Computed values

With HSE06+D3(BJ), we obtain for Bi₅SbS₂Te₇ (Cm) a calculated min. direct gap of 0.985 eV and a hole effective mass (harmonic mean over directions) of 0.290 m0.
With r2SCAN, we obtain for Rb₄OBr₂(001) (I4/mmm) (film 8.5 angstroms in thickness) a calculated min. direct gap of 1.340 eV.
In experiments on GaP0.5As0.5 (alloy, F-43m), the smallest direct gap is 2.04 eV (polycrystal, 1e+17 carriers per cm³, 300 K, electroreflectance). Calculations on the (11-20) surface of CuPt-ordered Ga2PAs (R3m) (3.9 Å film) with HSEsol yield a calculated min. direct gap of 2.667 eV.
Calculations on the (100) surface of NaAuO2 (Cmcm) (5.4 Å film) with r2SCAN yield a calculated min. direct gap of 1.190 eV.
With mTASK, we obtain for a (100)-oriented slab of SrTiN₂ (~10 Å thick, outermost Ti replaced by Zr) (remark: doubtful) a calculated min. direct gap of 1.909 eV.
Calculations on a 2D sheet of W₃S₄Te₂ (Cm) (thickness of 2 layers) with rev-vdW-DF2 yield a calculated min. direct gap of 0.549 eV.
Calculations on KNa₂P(110) (Fm3̄m) (film 10.1 angstroms in thickness) with PBEsol yield a calculated min. direct gap of 0.200 eV.
Calculations on the (010) surface of KNaPdS2 (Cmc21) (5.5 Å film) with HISS yield a calculated min. direct gap of 2.913 eV.
With BEEF-vdW, we obtain for a 2D sheet of BiIn₂Sb₃Te₉ (Cm) (thickness of 2 layers) a calculated min. direct gap of 0.224 eV.
Calculations on a (112̄0)-oriented slab of BaTiF₆ (~7 Å thick, outermost F replaced by Br) with HSE06 yield a calculated min. direct gap of 3.256 eV.
Calculations on Ag₂ZrCl₆(0001) (R3̄) (film 5.8 angstroms in thickness) with HSE06 yield a calculated min. direct gap of 3.932 eV.
Calculations on Cs₂Y₂S₃Te(112̄0) (P3m1) (film 6.2 angstroms in thickness) with HISS+SOC yield a calculated min. direct gap of 2.551 eV.
With GW (G₀W₀@r2SCAN), we obtain for a (010)-oriented slab of TlF (with a thickness of about 9 Å) a calculated min. direct gap of 5.909 eV.
Calculations on SrGeN₂(110) (I4̄2d) (film 6.0 angstroms in thickness) with HSE06 yield a calculated min. direct gap of 2.741 eV.
With HSE06, we obtain for a 2D sheet of WTe₂ (P6̄m2) (thickness of 2 layers) a calculated min. direct gap of 1.419 eV.
With PBEsol, we obtain for pyrite-type SiN₂ a calculated min. direct gap of 5.659 eV.
With HSE06, we obtain for KVCl6 (F-43m) a calculated min. direct gap of 1.990 eV.
Experiment gives Mg2GeO4 (spinel, Fd-3m) an optical gap of 5.1 eV (film, spectroscopic ellipsometry). With HSE06, we obtain for the (001) surface of Mg2GeO4 (Fddd) (5.4 Å film) a calculated min. direct gap of 4.690 eV.
Experiment gives bulk In2O3 (bixbyite, Ia-3) an optical gap of 3.71 eV. With HSE06@PBE, we obtain for Rh2O3(II)-type In₂O₃(010) (film 5.5 angstroms in thickness) a calculated min. direct gap of 1.972 eV.
With HSE06, we obtain for CsNaPo (P4/nmm) a calculated min. direct gap of 2.122 eV.
Experimentally, bulk ScVO4 (I41/amd) has an optical gap of 3.49 eV (77 K, lowest band of the luminescence excitation spectrum). Calculations on scheelite ScVO₄(001) (film 10.5 angstroms in thickness) with HISS yield a calculated min. direct gap of 4.873 eV.
With r2SCAN+D4, we obtain for Sr₂CN₂F₂(112̄0) (P3̄m1) (film 10.0 angstroms in thickness) a calculated min. direct gap of 3.290 eV.
Calculations on LaAuS₂(010) (C2/m) (film 6.9 angstroms in thickness) with HSE06 yield a calculated min. direct gap of 2.454 eV.
Calculations on the (001) surface of AgGaOS (P21/c) (5.8 Å film) with HSE06 yield a calculated min. direct gap of 3.248 eV.
Calculations on Tl₅BiSe₄(010) (C2/m) (film 8.6 angstroms in thickness) with optB88-vdW yield a calculated min. direct gap of 1.122 eV.
With HSE06, we obtain for NaLuPo₂(112̄0) (R3̄m) (film 6.6 angstroms in thickness) a calculated min. direct gap of 1.237 eV.
Calculations on a 2D sheet of ordered GaSe₀.₇₅S₀.₂₅ (Pmc2₁) (1 ML) with HSE06+D3 yield a calculated min. direct gap of 3.057 eV.
Calculations on KNaPH(112̄0) (P3m1) (film 7.4 angstroms in thickness) with r2SCAN+D3(BJ)-ATM yield a calculated min. direct gap of 0.922 eV.
Experimentally, bulk Cu2GeSe3 (Imm2) has a band gap of 0.78 eV. With HISS, we obtain for Cu₂GeSe₃(110) (Cmc2₁) (film 11.7 angstroms in thickness) a calculated min. direct gap of 1.849 eV.
Calculations on the (110) surface of SrCa3Ge2 (Pmc21) (8.5 Å film) with HSE12s yield a calculated min. direct gap of 0.341 eV.
Calculations on the (010) surface of Cs2TeO2F4 (C2/m) (9.4 Å film) with HSE12s yield a calculated min. direct gap of 5.458 eV.
Calculations on Pb₂CdS₃(001) (Cmcm) (film 5.8 angstroms in thickness) with HSE12 yield a calculated min. direct gap of 2.759 eV.